Computed values

DFT-r2SCAN run on Li4MgGa (#191) finished: permittivity at 633 nm (ε1) = -11, permittivity at 633 nm (ε2) = 10
DFT-r2SCAN run on CaBe2Ge2-type GdIr2Si2 finished: elastic constant (C11) = 283 GPa, elastic constant (C12) = 146 GPa, elastic constant (C13) = 142 GPa, elastic constant (C33) = 294 GPa, elastic constant (C44) = 76.3 GPa, elastic constant (C66) = 73.7 GPa
DFT-r2SCAN run on La3FeZn (#12) finished: log moment slope with log volume = 1.15, hydrostatic bulk modulus = 30.9 GPa
DFT-r2SCAN run on L21 Ni2MnSb finished: plasma frequency = 5.27 eV, rms Fermi velocity = 5.24 ×10⁵ m/s, resistivity times mean free path = 10.7 ×10⁻¹⁶ Ω m², spin polarisation of current = 60 %
DFT-r2SCAN run on La2Ga3Si (Fmmm) finished: wavelength (dip in reflectance) = 510 nm, reflectance (dip in reflectance) = 42 %
DFT-r2SCAN run on SrWO2N (P1) finished: states at Fermi level with spin-orbit coupling = 0.17 per eV per atom
DFT-r2SCAN run on PbPu(AsO4)2 (#12) finished: hole mass (along b) = 2.1 m_e, hole mass (at 4° from the normal to the bc plane) = 25 m_e
DFT-r2SCAN run on W3Ga (#223) finished: formation energy = 0.0 eV/atom
DFT-r2SCAN run on Sc6AsSe5 (#12) finished: shear modulus = 47.7 GPa, Young's modulus = 120 GPa, Poisson ratio = 0.26, density = 5.00 g/cm³, hydrostatic bulk modulus = 84.3 GPa, universal anisotropy index = 1.0
r2SCAN+rVV10 run on platinum(IV) selenide (PtSe2) (#61) finished: volume = 23 Å³/atom; vs experimental value: PtSe2 (P-3m1): volume 20.18 Å³/atom (diffraction)
r2SCAN+rVV10 run on KCePuS4 (Imma) finished: net magnetic moment = 0.7 μB/atom
r2SCAN+rVV10 run on Tl3Pr2PmS6 (C2/m) finished: hole mass (normal to the ab plane) = 0.23 m_e, hole mass (along b) = 0.49 m_e, hole mass (along a) = 0.49 m_e
DFT-r2SCAN run on Ga2SeS2 (#9) finished: electron density of states mass = 0.26 m_e, effective density of conduction states at 300 K = 3.3e+18 per cm³, distance to the next conduction band = 0.50 eV, hole mass = 1.2 m_e, hole density of states mass = 2.7 m_e, effective density of valence states at 300 K = 1.1e+20 per cm³
DFT-r2SCAN run on Y3Sc2In3 (Immm) finished: nearest neighbours (Sc–In) = 3.00 Å, nearest neighbours (Y–In) = 3.21 Å
DFT-HSE06 run on SrSc2Te4 (Cmcm) finished: computed least direct gap = 1.30 eV, computed band gap with spin-orbit coupling = 0.47 eV, computed least direct gap with spin-orbit coupling = 1.05 eV
DFT-r2SCAN run on B2 HoHg finished: reflectance (450 nm) = 53 %, reflectance (550 nm) = 49 %, reflectance (633 nm) = 48 %, reflectance (650 nm) = 49 %